Simulation summary

formula & symmetry & case & functional & result & measured \\
\hline
Ga$_{3}$Al$_{4}$P$_{4}$As$_{3}$ & R3m, #160 & - & PBE & density ρ 3.589 g/cm^3; average nearest-neighbor distance ⟨d$_{NN}$⟩ 2.406 Å; a-axis lattice constant 3.962 Å; c lattice constant 67.98 Å; average of the 4 shortest interatomic distances from the Ga site 2.428 Å & - \\
MnVN$_{2}$ & R-3m, #166 & -3% [11-20] uniaxial strain & PBE & a-axis lattice constant 2.889 Å; c lattice constant 14.57 Å; density ρ 6.461 g/cm^3; average nearest-neighbor distance ⟨d$_{NN}$⟩ 2.036 Å; minimum first-shell distance around V 2.049 Å; d$_{max}$ from V to its first coordination shell 2.076 Å & - \\
IrNiGeSi & Pm, #6 & - & PBEsol & atomic volume 13.7 Å^3/atom & - \\
ZrSe$_{2}$ & P-3m1, #164 & - & PBEsol0 & calculated minimum vertical band gap 2.251 eV & smallest direct gap = 1.61 eV \\